Calculated properties

monoclinic InAlGa₂N₃P (space group Pm), (001)-plane biaxial strain: -3% by LDA => V/N 13.4 Å3/atom
rhombohedral AgCrTe$_2$ (space group R3m, No. 160), +3% biaxial strain in the (0001) plane by r2SCAN+rVV10 => V/N 26.7 Å3/atom
tetragonal Na$_2$AuInP$_2$ (space group P$\bar{4}$m2, No. 115) by PET-OMAD-S (machine-learned potential) => V/N 21.0 Å3/atom
cubic PbCaHfSnO$_6$ (space group F$\bar{4}$3m, No. 216) by PBEsol => V/N 13.4 Å3/atom
monoclinic NbTiSi$_4$ (space group C2/m, No. 12), -0.75% biaxial strain in the (001) plane by PET-OMat-S (machine-learned potential) => V/N 14.6 Å3/atom
tetragonal Pb$_2$TiHfO$_6$ (space group P4/mmm, No. 123) by PBE => V/N 13.5 Å3/atom
YGaAs2 (space group P3m1), at 4 GPa by PBE => V/N 27.1 Å3/atom
wurtzite HgSe (space group P6$_3$mc, No. 186) by r2SCAN => V/N 29.7 Å3/atom; vs measured: HgSe (F-43m): volume = 28.07 Å³/atom (diffraction)